orthorhombic Li9SiGe2 (No. 71)
functional: GGA-PBEsol
remark: doubtful
average volume per atom: 15 Å³ per atom

Ti2NbMoFe2 (C2/m)
functional: MACE-MPA-0 (machine-learned potential)
average volume per atom: 15 Å³ per atom

orthorhombic Cd4SnSeTe4 (No. 69)
functional: GGA-PBEsol
average volume per atom: 27 Å³ per atom

Sc4Pd2AuGa (R-3m)
functional: r²SCAN
average volume per atom: 19 Å³ per atom

orthorhombic WNb2SiGe (No. 26)
functional: HSE
average volume per atom: 16 Å³ per atom

tetragonal CuCoMo2Nb2Ti2 (No. 115)
functional: GGA-PBEsol
average volume per atom: 15 Å³ per atom

monoclinic Zn2Pd4PtRuSc8 (No. 12)
functional: GGA-PBEsol
average volume per atom: 17 Å³ per atom

monoclinic ordered Hf1.5Zr0.5O (No. 12)
functional: MACE-MPA-0 (machine-learned potential)
average volume per atom: 15 Å³ per atom

tetragonal Sn3PdBa (No. 107)
functional: r²SCAN
average volume per atom: 27 Å³ per atom

orthorhombic W4Ti3 (No. 42)
functional: PET-OMat-S (machine-learned potential)
average volume per atom: 16 Å³ per atom

MgCdTe2 (Pmn21)
functional: r²SCAN
average volume per atom: 35 Å³ per atom

tetragonal Mo5B2As (No. 140)
functional: PET-OMat-S (machine-learned potential)
average volume per atom: 13 Å³ per atom

orthorhombic WMo7Ta (No. 44)
functional: r²SCAN
average volume per atom: 16 Å³ per atom

monoclinic VTi2S4Te2 (No. 12)
functional: r²SCAN+D3(BJ)
average volume per atom: 22 Å³ per atom

orthorhombic SnGe2Se2Te (No. 36)
functional: GGA-PBEsol
average volume per atom: 26 Å³ per atom

hexagonal BaGe2 (No. 191)
functional: HISS+SOC
average volume per atom: 28 Å³ per atom
experiment: BaGe2 (I41/amd): volume 27.76 Å³/atom (diffraction)

tetragonal AgRhCa2N (No. 123)
functional: GGA-PBEsol
average volume per atom: 19 Å³ per atom

Ba8Cu5AuZn2 (Fmm2)
functional: HSE
average volume per atom: 36 Å³ per atom

Ag2HgSnTe4 (Fmm2)
functional: PET-MAD-S 1.6 (machine-learned potential)
average volume per atom: 34 Å³ per atom

Ni2AgSn4 (R-3m)
functional: r²SCAN
average volume per atom: 20 Å³ per atom

monoclinic Ag2Rb2Cs2PAs (No. 6)
functional: MACE-MPA-0 (machine-learned potential)
average volume per atom: 35 Å³ per atom

orthorhombic CoMgCa2S4 (No. 25)
functional: r²SCAN
average volume per atom: 20 Å³ per atom

tetragonal Sn2CdZnPb4Te8 (No. 139)
functional: PET-OMat-S (machine-learned potential)
average volume per atom: 33 Å³ per atom

orthorhombic NbRb3Se2Te2 (No. 42)
functional: PET-OMat-S (machine-learned potential)
average volume per atom: 42 Å³ per atom

rhombohedral Pd4W (No. 166)
functional: GGA-PBEsol
average volume per atom: 15 Å³ per atom

triclinic KBr3 (No. 2)
functional: PET-OMat-S+D3(BJ) (machine-learned potential)
average volume per atom: 36 Å³ per atom

monoclinic MnTiHfMg3N6 (No. 5)
functional: GGA-PBEsol
average volume per atom: 10 Å³ per atom

hexagonal BaLiP (No. 187)
functional: GGA-PBEsol
average volume per atom: 24 Å³ per atom

Ba2Y2Te3SeH2 (Fmmm)
functional: GGA-PBEsol
average volume per atom: 29 Å³ per atom

monoclinic AlGa2InAs4 (No. 5)
functional: r²SCAN
average volume per atom: 24 Å³ per atom

tetragonal Zn2Ag2La (No. 139)
functional: MACE-MPA-0 (machine-learned potential)
average volume per atom: 21 Å³ per atom

orthorhombic Pt4Ni4Ru4TiTa3 (No. 71)
functional: GGA-PBEsol
average volume per atom: 14 Å³ per atom